Computed values

B2 TiAl (space group Pm-3m) | DFT-r2SCAN | crystal density 3.90 g/cm³ | energy relative to competing phases 139 meV atom⁻¹ | cohesive energy (E$_{coh}$) 4.44 eV/atom | total DOS at the Fermi energy 1.01 per eV per atom [experiment: TiAl (L1_0, P4/mmm): cohesive energy = 4.51 eV per atom; TiAl (γ, L1_0, P4/mmm): density = 3.837 g/cm³]
BeCd$_4$Te$_5$(210) surface (space group I$\bar{4}$) | DFT-r2SCAN | IP 5.53 eV
HfO$_4$Sn (space group I4$_1$/amd) | DFT-r2SCAN | average volume per atom 13.0 Å³ per atom
HoTaC2 (space group R-3m) | DFT-r2SCAN | bulk modulus 227 GPa
AuInMg (space group F$\bar{4}$3m) | G0W0@r2SCAN | G0W0 electron lifetime at 2 eV 5.3 fs | G0W0 electron inelastic mean free path at 2 eV 5.8 nm | G0W0 electron inelastic mean free path at 5 eV 3.15 nm | hot-hole lifetime at 2 eV (G0W0) 4.4 fs | hole IMFP at 2 eV (G0W0) 3.9 nm
CaPtO3 (space group Cmcm) | PBE0 | ε$_∞$ 5.50 | lowest optical phonon frequency at Γ 109 cm⁻¹ | frequency of the highest optical mode at the Γ point (LO–TO splitting included) 733 cm⁻¹
CaSe (space group F$\bar{4}$3m), temperature: 300 | Boltzmann equation in PET-MAD, on a structure that the potential relaxed and DFT didn't | mean phonon thermal conductivity κ$_{ph}$ at room temperature from the Peierls-Boltzmann equation with a learned interatomic potential 8.80 W m-1 K-1 | highest principal lattice thermal conductivity at room temperature from the Peierls–Boltzmann equation with a machine-learned force field 8.80 W m-1 K-1 | lattice thermal conductivity along the least conductive direction at room temperature (BTE, machine-learned potential) 8.80 W m-1 K-1 | κ$_L$ anisotropy (max/min) at room temperature from the phonon BTE with an ML potential 1.00 | Tr(κ$_L$)/3 of the isotope-pure crystal at room temperature from the phonon Boltzmann equation with an ML interatomic potential 9.14 W m-1 K-1 | MLIP-predicted mean relative line width of the phonon modes at room temperature from the Peierls-Boltzmann equation 1.39 %
cubic GeTe | r2SCAN+rVV10 | average volume per atom 26.2 Å³ per atom [experiment: volume = 27.16 Å³/atom (diffraction)]
MgZn4O5 (space group P3m1) | Meep, on r2SCAN with the gap of HSE06 | efficiency of one zone of a flat lens at a wavelength of 633 nm 21.7 %
MoV$_7$ (space group R$\bar{3}$m) | DFT-r2SCAN | enthalpy of formation -0.04 eV/atom
Mg2C3 (space group Pnnm) | DFT-r2SCAN | enthalpy of formation 0.06 eV/atom [experiment: formation enthalpy = 79.5 kJ/mol (298 K)]
Hf$_5$N$_8$Sc$_3$(01$\bar{1}$2) surface (space group R$\bar{3}$m) | DFT-r2SCAN | γ$_{surf}$ 1.60 J/m²
Mg$_3$NiO$_4$ (space group Pm$\bar{3}$m) | r2SCAN+U | site magnetic moment (max.) 1.65 Bohr magnetons | μ_0M_s 0.00 T | energy of the lowest non-ferromagnetic order relative to the ferromagnetic state -138 meV per magnetic atom
Sn3S4 (space group C2/m) | HSE06 with spin-orbit coupling where it matters | electron effective mass 0.21 m0
triclinic NiO$_6$V$_2$(100) surface | r2SCAN+U | γ$_{surf}$ 0.72 J/m²
BeFe$_3$Ta$_2$ (space group R$\bar{3}$m) | r2SCAN+DMFT at 600 K with a fixed double counting, paramagnetic, from the conductivity under 0.5 eV | plasma energy ħω_p from σ$_1$(ω) below 0.5 eV in dynamical mean-field theory 4.58 eV
xenotime-type LuO$_4$P | DFT-HSE06 | computed minimum direct band gap 8.00 eV [experiment: band gap = 8.27 eV (approximate)]
F$_6$PdTl (space group P$\bar{1}$) | HSE06 with independent particles, at long wavelengths | Δn(ω→0) (IPA on HSE06 bands) 0.088 | n(0) (HSE06, IPA) 1.75
S$_4$Sc$_2$Zn thiospinel | r2SCAN, of the electrons alone, at long wavelengths | optical anisotropy Δn 0.000 | n 2.605
Bi$_3$LiS$_5$ (space group C2/m) | r2SCAN+rVV10 | computed energy band gap 1.47 eV
Au$_3$Bi$_2$In(100) surface (space group Cmcm) | r2SCAN+rVV10 | electron work function 4.34 eV
Pt2InSb (space group P-6m2) | r2SCAN+rVV10 | plasma frequency anisotropy ω$_p$,mid/ω$_p$,max along the principal axes 1 | solar absorptance of a flat surface 38 % | luminous transmittance in daylight (200 nm film) 0.00 % | −ε$_1$/ε$_2$ at 555 nm 0.19 | 555 nm reflectivity 54 % | variation of reflectance R with polarisation at 555 nm 27 points
HfN$_2$Zr (space group P4/mmm) | phonons alone in r2SCAN, at 300 K | electron MFP at room temperature from r²SCAN 4.6 nm
Ge$_4$HfTi (space group Amm2) | DFT-r2SCAN | net magnetic moment μ 0.00 μB/atom